antifluorite K$_{2}$Te, -2% isotropic strain within the (001) plane
functional: PET-MAD-S 1.6 (machine-learned potential)
cell volume per atom: 44 A^3/atom
lab value: unstrained K2Te (Fm-3m): volume 45.15 Å³/atom (diffraction)

alpha-GeTe (space group R3m), at 4.5 GPa
functional: DFT-PBEsol
cell volume per atom: 24 A^3/atom
lab value: GeTe (Fm-3m) at ambient pressure: volume 27.16 Å³/atom (diffraction)

TiP-type ZrAs
functional: DFT-PBEsol
cell volume per atom: 20 A^3/atom
lab value: volume 20.16 Å³/atom (diffraction)

BaCd$_{2}$P$_{2}$ (space group P$\bar{3}$m1)
functional: DFT-r2SCAN
cell volume per atom: 26 A^3/atom

δ-TiH$_{2}$, +1% isotropic strain within the (001) plane
functional: DFT-r2SCAN
cell volume per atom: 7 A^3/atom
lab value: unstrained TiH2 (Fm-3m): volume 7.25 Å³/atom (diffraction)

antifluorite Li2Se (space group Fm-3m)
functional: PET-OMat-S+D3(BJ) (machine-learned potential)
cell volume per atom: 17 A^3/atom
lab value: volume 18.05 Å³/atom (diffraction)

GaAl$_{2}$NP$_{2}$ (space group P3m1)
functional: r2SCAN+rVV10
cell volume per atom: 17 A^3/atom

AsAlNSb (space group R3m)
functional: DFT-PBE
cell volume per atom: 21 A^3/atom

BN (space group Fmm2), +1.5% isotropic strain within the (010) plane
functional: DFT (LDA)
cell volume per atom: 9 A^3/atom
lab value: unstrained BN (F-43m): volume 5.91 Å³/atom (diffraction)

bcc Mo, +1.6% isotropic strain within the (001) plane
functional: PW91
cell volume per atom: 16 A^3/atom
lab value: unstrained Mo (Im-3m): volume 15.57 Å³/atom (diffraction)

Rb (space group Im$\bar{3}$m), +1.6% isotropic strain within the (111) plane
functional: DFT-PBEsol
cell volume per atom: 88 A^3/atom
lab value: unstrained Rb (Im-3m): volume 88.37 Å³/atom (77 K, diffraction)

zinc-blende InAs (space group F-43m), at 3 GPa
functional: DFT-PBEsol
cell volume per atom: 27 A^3/atom
lab value: InAs (F-43m) at ambient pressure: volume 27.79 Å³/atom (diffraction)

PdAg$_{2}$Sn (space group Fm$\bar{3}$m)
functional: DFT (LDA)
cell volume per atom: 17 A^3/atom

CsBr$_{2}$F (space group P4/mmm)
functional: DFT-PBEsol
cell volume per atom: 32 A^3/atom

ZnHg3Te4 (space group P-43m)
functional: Stillinger-Weber (force field)
cell volume per atom: 32 A^3/atom

NiAs-type IrSn, -0.8% isotropic strain within the (0001) plane
functional: DFT-PBE
cell volume per atom: 20 A^3/atom
lab value: unstrained IrSn (P63/mmc): volume 19.05 Å³/atom (diffraction)